{"formula": "Cu3Ag", "sg": "P-6m2", "xc": "GGA-PBEsol", "V/N [A^3/atom]": 13}
{"formula": "BeCu2GeSe4", "sg": "I-42m", "xc": "PET-OMat-S (machine-learned potential)", "V/N [A^3/atom]": 21}
{"formula": "rhombohedral BiScF6", "sg": "No. 148", "xc": "HSE", "V/N [A^3/atom]": 20}
{"formula": "orthorhombic VIr", "xc": "LDA", "V/N [A^3/atom]": 13, "experiment": "volume = 13.67 Å³/atom (diffraction)"}
{"formula": "trigonal Cd5ZnS2Te4", "sg": "No. 156", "xc": "Stillinger-Weber (force field)", "V/N [A^3/atom]": 30}
{"formula": "hexagonal SrCu3Zn2", "sg": "No. 191", "xc": "SevenNet-0 (machine-learned potential)", "V/N [A^3/atom]": 17}
{"formula": "BaMoO4", "sg": "I41/amd", "xc": "r²SCAN", "V/N [A^3/atom]": 19, "experiment": "BaMoO4 (I41/a): volume = 16.67 Å³/atom (298 K, diffraction)"}
{"formula": "orthorhombic ordered In0.5Ga0.5P0.5Sb0.5", "sg": "No. 25", "xc": "CHGNet 0.3.0 (machine-learned potential)", "remark": "doubtful: it relaxed to a cell whose proportions differ from the given one's by over 8%", "V/N [A^3/atom]": 27}